Calculated properties

## Ge2Si3C3Sn2 (P3m1)
DFT (LDA) results
density of electronic states g(E) within roughly 0.2 eV on either side of the Fermi level: 0.208 states/eV per atom

## CaCu5-type Co5La, +1% uniaxial strain along [1-100]
DFT-PBEsol results
density of electronic states g(E) within roughly 0.2 eV on either side of the Fermi level: 1.578 states/eV per atom
DOS spin polarization near E_F: -79.36 %
maximum local spin moment: 1.491 Bohr magnetons
total energy per atom referenced to zero strain: 0.345 meV atom⁻¹
uniaxial stress (+ tensile, − compressive): 0.893 GPa
expt.: unstrained Co5La (P6/mmm): ordered moment 1.76 μB (for Co, 293 K, time-of-flight neutron powder diffraction)

## CdIn2SnSb4 (Cm), +1.5% biaxial strain in the (001) plane, other dimensions held
DFT-r2SCAN results
remark: doubtful
density of electronic states g(E) within roughly 0.2 eV on either side of the Fermi level: 0.027 states/eV per atom

## NbTaP2 (P-6m2), at 4 GPa
r2SCAN+rVV10 results
density of electronic states g(E) within roughly 0.2 eV on either side of the Fermi level: 0.148 states/eV per atom

## HfZrTaSe6, sheet
DFT (LDA) results
remark: doubtful
density of electronic states g(E) within roughly 0.2 eV on either side of the Fermi level: 0.432 states/eV per atom

## LuS (F-43m)
RPBE results
density of electronic states g(E) within roughly 0.2 eV on either side of the Fermi level: 0.510 states/eV per atom
avg. Fermi velocity v_F: 5.856 10⁵ m/s
ΔE relative to the B1 phase: 309.5 meV atom⁻¹

## MgAuTa2 (Pmmm), on the lattice of Ta2AuAg
WC results
density of electronic states g(E) within roughly 0.2 eV on either side of the Fermi level: 0.815 states/eV per atom
avg. Fermi velocity v_F: 3.590 10⁵ m/s

## AlGaSc2 (Cmmm)
optB86b-vdW results
density of electronic states g(E) within roughly 0.2 eV on either side of the Fermi level: 0.594 states/eV per atom
avg. Fermi velocity v_F: 3.108 10⁵ m/s

## Mg3Au (P63/mmc), on the lattice of AuHg3
PBE+D3(BJ) results
remark: doubtful
density of electronic states g(E) within roughly 0.2 eV on either side of the Fermi level: 0.402 states/eV per atom

## Co3ScP2 (P6/mmm), +3.6% shear strain between [1-100] and [0001]
DFT-PBE results
density of electronic states g(E) within roughly 0.2 eV on either side of the Fermi level: 0.644 states/eV per atom
DOS spin polarization near E_F: 12.12 %
maximum local spin moment: 0.047 Bohr magnetons
total energy per atom referenced to zero strain: 4.809 meV atom⁻¹
shear stress: 3.420 GPa

## NiPtCo (Imm2), +2% biaxial strain in the (001) plane
DFT (LDA) results
density of electronic states g(E) within roughly 0.2 eV on either side of the Fermi level: 1.070 states/eV per atom
avg. Fermi velocity v_F: 2.960 10⁵ m/s
DOS spin polarization near E_F: -64.39 %
maximum local spin moment: 1.821 Bohr magnetons

## L10 AuCu (P4/mmm), -0.5% biaxial strain in the (001) plane
DFT (LDA) results
density of electronic states g(E) within roughly 0.2 eV on either side of the Fermi level: 0.253 states/eV per atom
average in-plane stress (tensile positive): -0.900 GPa

## CoCuAl2 (Fm-3m)
DFT-r2SCAN results
density of electronic states g(E) within roughly 0.2 eV on either side of the Fermi level: 0.510 states/eV per atom
avg. Fermi velocity v_F: 5.573 10⁵ m/s
arithmetic mean of the Voigt and Reuss shear moduli: 74.96 GPa
Hill-averaged Young's modulus: 195.3 GPa
C11: 210.1 GPa
C12: 142.8 GPa

## NbInP2Br2 (P2/m)
DFT (LDA) results
remark: doubtful
density of electronic states g(E) within roughly 0.2 eV on either side of the Fermi level: 0.509 states/eV per atom

## Ru5GeSi4 (R-3m), +3.6% shear strain between [1-100] and [11-20]
DFT-PBE results
density of electronic states g(E) within roughly 0.2 eV on either side of the Fermi level: 0.146 states/eV per atom

## VFeSe2Te2, 2D slab, on the lattice of FeVS2Te2
DFT-PBE results
remark: doubtful
density of electronic states g(E) within roughly 0.2 eV on either side of the Fermi level: 0.376 states/eV per atom